Computed values

Compound, Space group, Case, Theory, Remark, Result, experimental value
trigonal ordered Ta0.5Nb0.5N, P3m1, at 5 GPa, r²SCAN+rVV10, -, DOS within ~0.4 eV of E_F 0.264 states/eV per atom, -
tetragonal ordered Ba0.5Sr0.5F2, P4/mmm, -1% isotropic strain within the (100) plane, PET-MAD-S 1.6 (machine-learned potential), -, volume 17.7 Å³/atom, -
orthorhombic ordered Sc0.5Ga0.5N, Imma, -, GGA-PBE, doubtful: it includes the strain energy of another functional's geometry, total energy with respect to the P4/mmm-ordered phase -26.06 meV atom⁻¹, -
tetragonal NiCuAl2, P4/mmm, +1.5% isotropic strain within the (001) plane, PET-OMAD-S (machine-learned potential), -, volume 12.4 Å³/atom, -
R8 Si, -, -, Tersoff (force field), -, volume 18.2 Å³/atom, Si (Fd-3m): volume 20.02 Å³/atom (diffraction)
Be, P63/mmc, -, GGA-PBE, -, DOS within ~0.2 eV of E_F 0.061 states/eV per atom; polarization-averaged intraband plasma energy 5.699 eV; Drude ħω_p (ab-plane component) 6.098 eV; unscreened plasma frequency along c 4.801 eV; orientation-averaged ρλ product 19.19 10⁻¹⁶ Ω m²; ρλ figure of merit for basal-plane transport 17.17 10⁻¹⁶ Ω m², -
orthorhombic ordered Sc0.5In0.5N, Pmn2_1, uniaxially strained by +0.8% along [001], B3PW91, -, calculated band gap 2.84 eV, -
trigonal In3Ga2AlN6, P3m1, -, PET-OMat-S (machine-learned potential), -, bulk modulus K 141 GPa, -
orthorhombic TiGe2, Immm, -, PET-MAD-S 1.6 (machine-learned potential), doubtful: it relaxed to a cell whose proportions differ from the given one's by over 8%, relative total energy (Fddd phase taken as zero) 203.8 meV atom⁻¹, -
orthorhombic ScPb2NbO6, Amm2, -, GGA-PBEsol, -, calculated lowest direct band-gap energy E_dir 2.770 eV, "ScPb2NbO6 (alloy, Pm-3m): band gap 3.2 eV (optical absorption edge)"
trigonal TaMo2, P-3m1, -, GGA-PBE, -, heat of formation -0.10 eV per atom, -
trigonal Cd4Hg2S3Se3, P3m1, -, Stillinger-Weber (force field), -, bulk modulus K 58 GPa, -